| Formula | Space group | Functional | Cell volume per atom [Å3/atom] | experiment |
|---|---|---|---|---|
| orthorhombic CN$_6$O | Pnma | r2SCAN+D3(BJ) | 13.1 | volume 13.58 Å³/atom (150 K, diffraction) |